DFT results

[DFT (PBE)] CoSn2Si in Cmce: a-axis lattice constant = 16.49 angstrom, b = 5.982 angstrom, c lattice constant = 5.993 angstrom
[DFT (PBE)] LuTaSe4 in P-4m2: formation enthalpy = -0.85 eV/atom
[DFT (PBEsol)] WReO6 in P4/mmm, -3.6% biaxial strain parallel to (001): cell volume per atom = 12.7 Å³/atom
[SevenNet-0 (machine-learned potential)] LaY4P5 in R-3m: modulus of rigidity (Hill average) = 41.46 GPa, Young's modulus (Voigt–Reuss–Hill average) = 106.5 GPa, C11 = 133.6 GPa, C12 = 50.09 GPa, C13 = 61.86 GPa, C33 = 123.8 GPa
[LAK] Si2N2O in Cmc21: theoretical E_gap = 5.47 eV
[DFT (PBE)] Pt3Te2, sheet, +2% biaxial strain in its plane: work function Φ = 4.10 eV
[DFT-LDA] Si6Ge5C in Cm (remark: doubtful: the gap is so narrow that the bands may be crossed or inverted): theoretical E_gap = 0.07 eV
[PET-OMAD-S (machine-learned potential)] Co4HfZrSi4 in C2/m: cell volume per atom = 13.1 Å³/atom
[r2SCAN+rVV10] InAlNBr in R3m: density of electronic states g(E) within roughly 0.2 eV on either side of the Fermi level = 0.178 states/eV per atom, ⟨vF⟩ = 5.962 10⁵ m/s
[SevenNet-l3i5 (machine-learned potential)] thortveitite-type scandium pyrosilicate, biaxially strained by -3% in the (001) plane, cell otherwise fixed: strain energy per atom = 24.86 meV per atom, mean in-plane normal stress in the tension-positive convention = -11.79 GPa
[DFT-LDA] zinc-blende indium monoarsenide in F-43m (remark: without LO-TO splitting): highest optical phonon frequency at Γ = 214 cm-1 [lab value: highest zone-centre phonon = 218.7 cm⁻¹ (zinc blende, 300 K, micro-Raman backscattering)]
[r2SCAN meta-GGA] BVO4 in I-4, at 2 GPa (remark: doubtful): directionally averaged hole effective mass (harmonic mean) = 3.111 m0
[MS2] RuCu4 in R-3m (remark: doubtful: it includes the strain energy of another functional's geometry): formation enthalpy = 0.14 eV/atom
[DFT (PBEsol)] PtNi2 in Immm, -2% uniaxial strain along [100]: cell volume per atom = 12.0 Å³/atom
[DFT (PBE)] HfZr3O8 in I-42m, -3.6% biaxial strain parallel to (001): a-axis lattice constant = 4.925 angstrom, c lattice constant = 10.76 angstrom, crystal density = 7.385 g/cc, mean NN distance = 2.032 angstrom, min. Hf–1NN distance = 2.023 angstrom, distance from hafnium to the furthest atom in its first coordination sphere = 2.023 angstrom
[EAM (force field)] gamma-TiCu in P4/nmm, -0.75% [110] uniaxial strain: strain energy per atom = 0.246 meV per atom, applied uniaxial stress (σ > 0 for tension) = -0.789 GPa
[r2SCAN meta-GGA] InGaTe2 in P4/mmm: cell volume per atom = 28.0 Å³/atom
[PET-OMat-S (machine-learned potential)] CoNi3 in R-3m: C44 = 82.01 GPa, Poisson's ratio (Hill) = 0.288, isotropic aggregate VP = 6.008 km s⁻¹, transverse elastic wave velocity in the polycrystal = 3.276 km s⁻¹, θD from the mean sound velocity = 492.6 K
[DFT-LDA] zinc-blende GaSb in F-43m, on the lattice of AlSb: isotropic aggregate VP = 4.101 km s⁻¹, transverse elastic wave velocity in the polycrystal = 2.433 km s⁻¹, θD from the mean sound velocity = 262.9 K [lab value: unstrained GaSb (F-43m): longitudinal speed of sound = 4.3 km/s, transverse speed of sound = 2.52 km/s, Debye temperature = 266 K]
[HSE06@PBE] Li2HgGeO4 in C2221, -1.5% [010] uniaxial strain: theoretical lowest direct bandgap = 3.061 eV
[DFT (PBE)] In2PAs in Pmn21: a-axis lattice constant = 4.283 angstrom, b = 8.584 angstrom, c lattice constant = 6.052 angstrom, crystal density = 5.008 g/cc, mean NN distance = 2.599 angstrom, min. In–1NN distance = 2.579 angstrom
[DFT (PBE)] Na5LiF6 in C2/m, -1% [100] uniaxial strain: theoretical lowest direct bandgap = 6.318 eV
[DFT (PBE)] Ti2TaNbN4 in P2/m, under 4 GPa pressure: a-axis lattice constant = 5.277 angstrom, b = 3.040 angstrom, c lattice constant = 5.316 angstrom, crystal density = 8.781 g/cc, mean NN distance = 2.138 angstrom, min. Nb–1NN distance = 2.201 angstrom
[DFT (PBE)] HfZr3N4 in P4/mmm, +1.2% biaxial strain parallel to (001) (remark: doubtful): strain energy per atom = 5.590 meV per atom
[MACE-MPA-0 (machine-learned potential)] InGaAlAs3 in P3m1 (remark: without LO-TO splitting): highest optical phonon frequency at Γ = 334 cm-1
[DFT-LDA] MnCu2 in Pnma: density of electronic states g(E) within roughly 0.4 eV on either side of the Fermi level = 0.725 states/eV per atom, largest local magnetic moment (spin contribution) = 3.062 μB
[PET-OMAD-S (machine-learned potential)] Mg2Cd3ZnTe6 in C222, uniaxial strain ∥ [100]: +1%, transverse dimensions constant: strain energy per atom = 0.504 meV per atom, applied uniaxial stress (σ > 0 for tension) = 0.496 GPa
[MACE-MPA-0 (machine-learned potential)] CdSiNSb in P3m1, uniaxial strain ∥ [1-100]: +1.5%, transverse dimensions constant: minimum optical phonon frequency ω_min at the Γ point (imaginary modes negative) = 65.26 cm-1
[DFT-LDA] Sc4YInN6 in C2/m: directionally averaged hole effective mass (harmonic mean) = 0.469 m0
[PET-MAD-S 1.6 (machine-learned potential)] Ge4SSe3 in P-1 (remark: doubtful: it includes the strain energy of another functional's geometry): formation enthalpy = -0.19 eV/atom
[MACE-MPA-0 (machine-learned potential)] Ce2Al2GeSi in Imm2: cell volume per atom = 21.8 Å³/atom
[rev-vdW-DF2] Bi2SbGaTe6 in Cm, +1.5% biaxial strain parallel to (100): distance from antimony to the furthest atom in its first coordination sphere = 3.268 angstrom, strain component in the direction normal to (100) = -1.846 %